Computed values

DFT-PBEsol run on Cs2SrF4 (space group I4/mmm, #139) finished: conduction-band effective mass = 0.46 mₑ
DFT-HSE06 run on CaCuO2 (space group P21/m, #11), at p = 2 GPa finished: calculated band gap Eg = 0.0 eV [observed: CaCuO2 (P4/mmm) at ambient pressure: band gap = 1.5 eV]
DFT-PBEsol run on rhombohedral perovskite LaCuO3, -0.5% (0001) biaxial strain finished: calculated band gap Eg = 0.0 eV
DFT (LDA) run on Cd3Hg2Te5 (space group Imm2) (remark: doubtful: it includes the strain energy of another functional's geometry) finished: formation energy = -0.2 eV per atom
GW (G0W0 from r2SCAN) run on Mg2GaAl3O8 (space group R3m, #160), -2.4% (10-10) biaxial strain finished: calculated band gap Eg = 6.9 eV
DFT-PBEsol run on SrTiV2O8 (space group P-3m1, #164) finished: conduction-band effective mass = 1.03 mₑ
HSE06+D3 run on C2H12F6N6Ti (space group C2/m, #12), -1.2% (001) biaxial strain finished: maximum distance from Ti to its first-shell neighbors = 1.869 Å, (001) out-of-plane strain = 1.801 %
PET-OMAD-S (machine-learned potential) run on In5Al3PSb7 (space group Pmm2) finished: lowest optical phonon frequency at Γ (imaginary shown as negative) = 31.40 cm-1
DD-PBE0 run on Ag2ZnF4 (space group I4/mmm, #139) finished: calculated band gap Eg = 4.3 eV
DFT-HSE06 run on MnPt2Ni8 (space group C2/m, #12) (remark: doubtful: it includes the strain energy of another functional's geometry) finished: formation energy = -0.2 eV per atom
PET-MAD-S 1.6 (machine-learned potential) run on KRb5Cu2Br4 (space group C2/m) (remark: without LO-TO splitting) finished: maximum zone-center phonon frequency (no LO-TO splitting) = 107 cm-1
HSE12s run on scandium phosphide (space group P63/mmc, #194), initialized in the NiAs-type phase finished: DOS within ~0.2 eV of EF = 0.069 states/eV per atom
HSE06+D3 run on C16H11N3 (space group P-1), at 1 GPa finished: average volume per atom = 9 A^3/atom [observed: C16H11N3 (P-1) at ambient pressure: volume = 9.89 Å³/atom (293 K, diffraction)]
DFT-HSE06 run on stannite Cu2CdSiTe4 (space group I-42m), -1.5% biaxial strain in the (100) plane finished: average volume per atom = 28 A^3/atom
DFT-HSE06 run on AgZn5 (space group I4/mcm) finished: calculated band gap Eg = 0.0 eV
WC run on Fe2MnPt (space group Fm-3m) finished: calculated band gap Eg = 0.0 eV
LAK run on Mo4Pd5Pt3 (space group C2) finished: calculated band gap Eg = 0.0 eV
PET-OMat-S+D3(BJ) (machine-learned potential) run on In3Al4AsBi6 (space group R3m, #160), uniaxial [0001] strain of -0.8% finished: average volume per atom = 33 A^3/atom
PET-OMat-S (machine-learned potential) run on TaNb2Ni2Al7 (space group Cm, #8) (remark: without LO-TO splitting) finished: maximum zone-center phonon frequency (no LO-TO splitting) = 391 cm-1
DFT (LDA) run on Hf2TiV2Se10 (space group P-3m1) finished: C13 = 20.48 GPa, C33 = 65.08 GPa, C44 = 23.37 GPa, highest spin moment of any atom = 0.809 Bohr magnetons, E_MCA (positive: easy axis, negative: easy plane) = -0.011 meV per atom, magnetocrystalline anisotropy constant K (K > 0 for an easy axis) = -0.086 MJ/m³
HSE06+BSE run on Br3F (space group Cmc21) finished: binding energy of the lowest Q = 0 exciton = 1.774 eV, energy of the first bright exciton = 1.859 eV
DFT-PBEsol run on MoCoGaC (space group P-3m1, #164) finished: calculated band gap Eg = 0.0 eV
DFT (LDA) run on NaGaAsH (space group P63mc, #186) finished: calculated band gap Eg = 1.0 eV
HSE06@PBE run on mercuric bromide (space group Cmc21, #36) finished: calculated band gap Eg = 3.3 eV [observed: band gap = 3.6 eV]